Simulation summary

When bulk V (Im-3m) is measured, the band gap is 0 eV (a metal, no gap). When a (001)-oriented bcc vanadium metal surface (10.4 Å film) is calculated with PBEsol, the calculated band gap is 0.0 eV.

When the (11-20) surface of Ta4AuC2As [P-6m2] (6.5 Å film) is calculated with r2SCAN, the mean nearest-neighbour distance is 2.253 Å, the film thickness measured between the outermost atomic centers is 5.907 Å and the minimum distance between any two atoms is 2.076 Å.